First-principles data

At the LDA level, hexagonal CuMgO2 (P-6m2) (+1% biaxial strain in the (0001) plane) shows a volume of 10.7 Å^3/atom. According to PBE, tetragonal Au3Ni5 (I4/mmm) (-2% biaxial strain in the (110) plane) has a strain perpendicular to the (110) plane of 2.507 %. At the Tersoff (force field) level, 3C-CSi shows a G_VRH of 181.4 GPa, a polycrystalline Young's modulus (Hill) of 428.6 GPa, a structural energy difference relative to the P63mc form of 0.00 meV per atom, a Poisson's ratio ν_H in the Hill approximation of 0.181, an empirically predicted hardness H_V of 27.39 GPa and a speed of sound (longitudinal, polycrystalline) of 12.04 km/s. Experimentally, it has a shear modulus of 168 GPa (β, single crystal, unrelaxed, resolved on {111}<110> slip system, from measured elastic constants), a Young's modulus of 430 GPa (β, cubic), a Poisson's ratio of 0.16 (β, cubic, polycrystal, CVD material), a microindentation hardness of 2500 kgf/mm² (β, cubic) and a longitudinal speed of sound of 11.2 km/s (cubic). At the GW (G₀W₀@PBEsol) level, orthorhombic OsSe2 (Pnnm) shows a computed energy band gap of 0.28 eV. According to revTPSS, Pb2CGe (Cm) (remark: doubtful: it includes the strain energy of another functional's geometry) has an E_f of 0.98 eV atom⁻¹. According to PBE, L12 AuCu3 (remark: doubtful) has a mean magnitude of the group velocity on the Fermi surface of 8.622 10⁵ m/s. At the PET-OMat-S (machine-learned potential) level, thortveitite-type In2Ge2O7 (C2/m) (+3% biaxial strain in the (001) plane, other dimensions held) shows an energy difference ΔE with respect to the unstrained lattice of 20.34 meV per atom and an avg. in-plane stress (+ = tension) of 7.523 GPa. At the rev-vdW-DF2 level, trigonal Bi3GeS7Sb (P3m1) shows an E_f of -0.42 eV atom⁻¹. At the rev-vdW-DF2 level, Ta2Si4C5Ge (P3m1) shows a volume of 12.6 Å^3/atom. According to PBEsol, rhombohedral PbSSeZn (R3m) (remark: without LO-TO splitting) has a highest-frequency Γ mode without LO–TO splitting of 296 cm-1. At the PBE level, rhombohedral BiFeO3 (R3c) (at 2.5 GPa) shows a volume of 12.5 Å^3/atom. In experiments on BiFeO3 (R3c) at ambient pressure, the volume is 12.40 Å³/atom (10 K, diffraction). At the rev-vdW-DF2 level, hexagonal Mo3NbSe8 (P-6m2) shows a density of states within about 0.4 eV of the Fermi energy of 0.223 states/eV per atom. According to PBE, tetragonal Cd4O8SiSn (I-4) (+1.5% uniaxial strain along [001], other dimensions held) has an energy difference ΔE with respect to the unstrained lattice of 0.954 meV per atom and a longitudinal stress in uniaxial tension (+) or compression (−) of 1.353 GPa. According to PBE, hexagonal As7Mn3Ni9Tb2 (P-6) has a volume of 14.2 Å^3/atom. At the revPBE level, Fe2Ni (Fm-3m) shows a magnetization M of 2.19 Bohr magnetons per atom. At the r2SCAN level, cubic GeTe (Fm-3m) shows a computed direct band gap of 0.188 eV. At the PBE level, rhombohedral AsGa2In3P4 (R3m) (-1.5% uniaxial strain along [0001]) shows an avg. transverse strain ε_T of 0.330 %. At the PBE+D3(BJ) level, rhombohedral GaInSe2Te (R3m) (at 1 GPa) shows a density of states within about 0.2 eV of the Fermi energy of 0.254 states/eV per atom. According to PBEsol, cubic AlGa (Pm-3m) has an E_f of 0.07 eV atom⁻¹. At the PET-OMat-S (machine-learned potential) level, hexagonal C5Nb4Ta (P-6m2) shows a volume of 11.7 Å^3/atom. At the PBE level, rhombohedral LiNaNbO6Ta (R3) (+1% uniaxial strain along [1-100]) shows an electron effective mass of 1.08 mₑ. At the vdW-DF-cx level, monoclinic Hf5N6Nb (P2/m) shows a density of states within about 0.4 eV of the Fermi energy of 0.302 states/eV per atom. According to LAK, NiCo2Al2 (P3m1) (remark: doubtful: it includes the strain energy of another functional's geometry) has an E_f of -0.07 eV atom⁻¹. At the PBE level, B2 AlCo (at 3 GPa) shows a density of states within about 0.2 eV of the Fermi energy of 0.415 states/eV per atom, a mean magnitude of the group velocity on the Fermi surface of 2.892 10⁵ m/s, an orientationally averaged unscreened plasma frequency of 3.996 eV and an orientation-averaged ρλ product of 17.08 10⁻¹⁶ Ω m². At the LDA level, tetragonal AlNbO6Sr2 (P4/mmm) shows an E_f of -3.41 eV atom⁻¹. At the revPBE level, fluorite-type Ga2Pt shows a volume of 18.4 Å^3/atom. When Ga2Pt (Fm-3m) is measured, the volume is 17.21 Å³/atom (diffraction). At the PET-OMat-S (machine-learned potential) level, InGaAl4N6 (P3m1) (at 10 GPa) shows a volume of 11.1 Å^3/atom. According to MS2, TlInV2O6 (R-3) (R-3 order with 100% unlike pairs) has a computed energy band gap of 1.72 eV. According to mBJ, monoclinic Ge2O6Ti (C2) (+2.25% biaxial strain in the (001) plane, other dimensions held) has a computed direct band gap of 5.405 eV. According to PBE, a 2D sheet of InS (+1% biaxial strain in its plane) has an electron affinity (EA) of 3.79 eV. According to mBJ, rhombohedral InSbSe3 (R3m) (+1.5% biaxial strain in the (0001) plane, other dimensions held) has an electron effective mass of 0.23 mₑ. At the MACE-MPA-0 (machine-learned potential) level, rhombohedral O5Sn3Zn2 (R-3m) (remark: without LO-TO splitting) shows a highest-frequency Γ mode without LO–TO splitting of 410 cm-1.